Crystal & Space group & Case & Method & Remark & Result & experiment \\
\hline
TiNbTa$_{2}$Si$_{8}$ & C222 & (2+2) SL & r²SCAN & - & density of states N(E) averaged over approximately E$_{F}$ ± 0.4 eV 0.285 states/eV per atom & - \\
niobium gallium carbide MAX phase & P6$_{3}$/mmc & - & AM05 & - & density of states N(E) averaged over approximately E$_{F}$ ± 0.4 eV 0.418 states/eV per atom & - \\
Sc$_{2}$TaNbAuAg & Cm & (1+1) SL & GGA-PBE & - & density of states N(E) averaged over approximately E$_{F}$ ± 0.4 eV 0.750 states/eV per atom & - \\
EuCd2As2 & P-3m1 & - & RPBE & doubtful & density of states N(E) averaged over approximately E$_{F}$ ± 0.4 eV 0.040 states/eV per atom; spin polarization near E$_{F}$ 62.96 % & - \\
YNiCo & Imma & - & RPBE & - & density of states N(E) averaged over approximately E$_{F}$ ± 0.4 eV 0.938 states/eV per atom; spin polarization near E$_{F}$ -35.39 %; maximum atom-resolved spin moment 0.919 μ_B & - \\
fcc nickel & - & - & DFT-LDA & - & density of states N(E) averaged over approximately E$_{F}$ ± 0.4 eV 1.518 states/eV per atom; spin polarization near E$_{F}$ -61.91 %; maximum atom-resolved spin moment 0.616 μ_B & ordered moment 0.62 μB (for Ni, neutron scattering) \\
NbMoS$_{4}$ & P-6m2 & - & PBE+D3(BJ) & doubtful & density of states N(E) averaged over approximately E$_{F}$ ± 0.4 eV 0.358 states/eV per atom & - \\
TaNbCTe & Imm2 & - & GGA-PBE & doubtful: the average over energy may be far from the value at the Fermi level itself, and can even change the other way & density of states N(E) averaged over approximately E$_{F}$ ± 0.4 eV 0.401 states/eV per atom & - \\
V$_{3}$Mn$_{3}$Sn$_{2}$ & P-6m2 & - & r²SCAN & doubtful & density of states N(E) averaged over approximately E$_{F}$ ± 0.4 eV 0.920 states/eV per atom; spin polarization near E$_{F}$ 2.48 %; maximum atom-resolved spin moment 2.537 μ_B & - \\
In2NSb & P-4m2 & - & r²SCAN+D4 & - & density of states N(E) averaged over approximately E$_{F}$ ± 0.4 eV 0.412 states/eV per atom & - \\
HfVSiGe & Pmm2 & - & GGA-PBEsol & - & density of states N(E) averaged over approximately E$_{F}$ ± 0.4 eV 0.782 states/eV per atom & - \\
CuNiMnIn & P4/mmm & (2+2) SL & DFT-LDA & - & density of states N(E) averaged over approximately E$_{F}$ ± 0.4 eV 0.565 states/eV per atom; spin polarization near E$_{F}$ -27.92 %; maximum atom-resolved spin moment 3.440 μ_B & - \\
TaSnS$_{2}$ & P6$_{3}$/mmc & - & RPBE & - & density of states N(E) averaged over approximately E$_{F}$ ± 0.4 eV 0.291 states/eV per atom & - \\
LaPt$_{2}$AlSi & P4/nmm & - & MS2 & - & density of states N(E) averaged over approximately E$_{F}$ ± 0.4 eV 0.535 states/eV per atom & - \\
W$_{6}$ReMo & Pmmm & (2+2) SL & optB86b-vdW & doubtful: differences from other cells or methods may come from unequal k-meshes, smearings or other settings & density of states N(E) averaged over approximately E$_{F}$ ± 0.4 eV 0.638 states/eV per atom & - \\
MoGeSi & I4mm & - & AM05 & - & density of states N(E) averaged over approximately E$_{F}$ ± 0.4 eV 0.196 states/eV per atom & - \\
CoCu & P-3m1 & - & GGA-PBE & - & density of states N(E) averaged over approximately E$_{F}$ ± 0.4 eV 0.670 states/eV per atom; spin polarization near E$_{F}$ -49.11 %; maximum atom-resolved spin moment 1.633 μ_B & - \\
TiAl & P-6m2 & 3 + 3 superlattice & GGA-PBEsol & - & density of states N(E) averaged over approximately E$_{F}$ ± 0.4 eV 0.901 states/eV per atom; direction-averaged Drude plasma frequency 4.345 eV; bare in-plane plasma frequency ω$_{p}$,ab 4.673 eV; unscreened plasma frequency along c 3.599 eV; ⟨ρλ⟩ (orientational average) 9.791 10⁻¹⁶ Ω m²; product of resistivity and electron mean free path in the ab plane 8.843 10⁻¹⁶ Ω m² & - \\
ZrTiN$_{2}$ & C2/m & - & GGA-PBE & - & density of states N(E) averaged over approximately E$_{F}$ ± 0.4 eV 0.407 states/eV per atom & - \\
PtPdTe$_{2}$Se$_{2}$ & P2/m & (1+1) SL & rVV10 & - & density of states N(E) averaged over approximately E$_{F}$ ± 0.4 eV 0.413 states/eV per atom & - \\
Cu$_{2}$MnSnSe$_{2}$S$_{2}$ & P-42$_{1}$m & (2+2) SL & GGA-PBE & - & density of states N(E) averaged over approximately E$_{F}$ ± 0.4 eV 0.202 states/eV per atom; spin polarization near E$_{F}$ 10.91 %; maximum atom-resolved spin moment 4.114 μ_B & - \\
Li$_{2}$Al$_{2}$P$_{2}$IBr & P3m1 & (1+1) SL & LAK & - & density of states N(E) averaged over approximately E$_{F}$ ± 0.4 eV 0.194 states/eV per atom & - \\
Mg$_{2}$O$_{2}$SSe & R3m, #160 & 1/1 superlattice & GGA-PBE & - & density of states N(E) averaged over approximately E$_{F}$ ± 0.4 eV 0.237 states/eV per atom & - \\
TiMoSe$_{2}$S$_{2}$ & P-6m2 & (2+2) SL & PBE+D3(BJ) & - & density of states N(E) averaged over approximately E$_{F}$ ± 0.4 eV 0.272 states/eV per atom & - \\
In3NPAs & P3m1 & - & r²SCAN & - & density of states N(E) averaged over approximately E$_{F}$ ± 0.4 eV 0.102 states/eV per atom & - \\
PdNiGe$_{2}$ & Pmc2$_{1}$ & - & GGA-PBE & - & density of states N(E) averaged over approximately E$_{F}$ ± 0.4 eV 0.324 states/eV per atom & - \\
MnRuO3 & R3c & - & WC & - & density of states N(E) averaged over approximately E$_{F}$ ± 0.4 eV 0.463 states/eV per atom; spin polarization near E$_{F}$ 64.89 %; maximum atom-resolved spin moment 3.305 μ_B & - \\
Cu$_{2}$OS & P-4m2 & - & GGA-PBEsol & - & density of states N(E) averaged over approximately E$_{F}$ ± 0.4 eV 0.440 states/eV per atom & - \\
MoNiCuAl & Pmmm & - & r²SCAN & doubtful: the average over energy may be far from the value at the Fermi level itself, and can even change the other way & density of states N(E) averaged over approximately E$_{F}$ ± 0.4 eV 0.897 states/eV per atom & - \\
HfWN2 & P-3m1 & - & GGA-PBE & - & density of states N(E) averaged over approximately E$_{F}$ ± 0.4 eV 0.280 states/eV per atom & - \\
Fe$_{4}$Co & I4/m & - & revTPSS & - & density of states N(E) averaged over approximately E$_{F}$ ± 0.4 eV 0.684 states/eV per atom; spin polarization near E$_{F}$ 8.96 %; maximum atom-resolved spin moment 2.456 μ_B & - \\
CoNiSi$_{4}$ & P4/mmm & (1+1) SL & r²SCAN & - & density of states N(E) averaged over approximately E$_{F}$ ± 0.4 eV 0.170 states/eV per atom & - \\